optB88-vdW predicts that tetragonal Sr₂TiSnO₆ in I4/m ((100) in-plane biaxial strain of -4.5%) has a cell volume per atom of 12.2 Å³/atom.

PET-OMat-S+D3(BJ) (machine-learned potential) gives Sc3Ga2N5 in I4/mmm a cell volume per atom of 10.7 Å³/atom.

PBE+D3(BJ) gives B4N3P in Imm2 a cell volume per atom of 10.5 Å³/atom.

DFT (r2SCAN) predicts that B2 CoFe has a cell volume per atom of 11.5 Å³/atom. Experimentally, CoFe (Pm-3m) has a volume of 11.66 Å³/atom (diffraction).

DFT (LDA) predicts that orthorhombic GeS has a cell volume per atom of 19.2 Å³/atom. Measurements on it find a volume of 20.54 Å³/atom (diffraction).

rev-vdW-DF2 gives trigonal Sn₂Si₄C₅Ge in P3m1 a cell volume per atom of 14.0 Å³/atom.

DFT-PBEsol predicts that hexagonal NbSiC₂ in P6₃mc has a cell volume per atom of 12.2 Å³/atom.

DFT-PBE gives cubic GdPtHgMg in F-43m a cell volume per atom of 21.4 Å³/atom.

PET-OMat-S+D3(BJ) (machine-learned potential) gives BaTiO3 in Amm2 (-0.75% uniaxial strain along [001]) a cell volume per atom of 13.1 Å³/atom. Measurements on unstrained BaTiO3 (Amm2) find a volume of 12.87 Å³/atom (diffraction).

PW91 gives rhombohedral ZnTlInO₄ in R3m a cell volume per atom of 14.3 Å³/atom.

PET-OMat-S (machine-learned potential) gives Sc2Sn2O7 in Fd-3m (at 6 GPa) a cell volume per atom of 11.7 Å³/atom.

rev-vdW-DF2 predicts that MoSnHfSe6 in P3m1 has a cell volume per atom of 23.7 Å³/atom.